[DFT-PBEsol] rock-salt CsCl (space group Fm-3m): εs = 5.9; vs experiment: CsCl (Pm-3m): static permittivity = 7.2 (table mostly at 300 K)
[DFT-PBEsol] zinc-blende aluminum monophosphide: εs = 10.5; vs experiment: static permittivity = 9.8 (zincblende, 298 K)
[DFT-PBEsol] rhombohedral Ca2F3Br (space group R3m): εs = 7.6
[DFT-PBEsol] Mg4CdS5 (space group I-4m2): εs = 7.2
[DFT-PBE] GaAlSbAs (space group I212121) (remark: doubtful): εs = 16.0
[DFT-PBEsol] γ-trisilicon tetranitride: εs = 12.4; vs experiment: Si3N4 (phase not stated): static permittivity = 7.6 (commercial sintered ceramic (IRBAS))
[DFT-r2SCAN] calcite (calcium carbonate): εs = 8.4; vs experiment: static permittivity = 8 (calcite)
[DFT-PBEsol] cubic Sr4SeS3 (space group Pm-3m): εs = 11.8
[DFT-PBEsol] cubic Rb2NiF6 (rubidium hexafluoronickelate(IV)) (space group Fm-3m): εs = 5.1
[PBE+D3(BJ)] monoclinic NbS2Br2 (space group C2/m): εs = 6.9
[DFT-PBEsol] Hf3TiO8 (space group Immm): εs = 50.1
[DFT-PBEsol] trigonal AlGa2P2As (space group P3m1): εs = 12.6
[r²SCAN+D4] NaLi3F4 (space group Pm-3m): εs = 19.7
[DFT-PBEsol] orthorhombic ZnMg2CdO4 (space group Amm2): εs = 7.5
[DFT-PBE] zinc-blende BeS (space group F-43m): εs = 7.3
[DFT-PBEsol] Na4TlCl4Br (space group R-3m): εs = 8.2
[DFT-PBE] GaP (gallium monophosphide): εs = 13.0; vs experiment: static permittivity = 11.1 (cubic)
[DFT-PBEsol] orthorhombic In2SeS (space group Pmn2_1): εs = 20.8
[DFT-PBE] MgO (magnesium monoxide): εs = 10.7; vs experiment: static permittivity = 9.8 (at 10 GHz)
[DFT-PBEsol] tetragonal HfTiO4 (hafnium titanate) (space group I4_1/amd): εs = 23.7; vs experiment: HfTiO4 (alloy, Pbcn): static permittivity = 33 (293 K, dielectric measurement at 1 kHz)
[DFT-PBEsol] monoclinic Zn2HgCdS4 (space group Cm) (remark: doubtful): εs = 11.3
[DFT-r2SCAN] rhombohedral GaScO3 (space group R3c): εs = 17.0
[DFT-PBEsol] wulfenite (PbMoO4) (space group I41/a): εs = 25.7; vs experiment: static permittivity = 40.6 (along c, 297.5 K, dielectric measurement at 1.59 kHz)
[DFT-PBE] BaReH9 (space group P63/mmc): εs = 12.3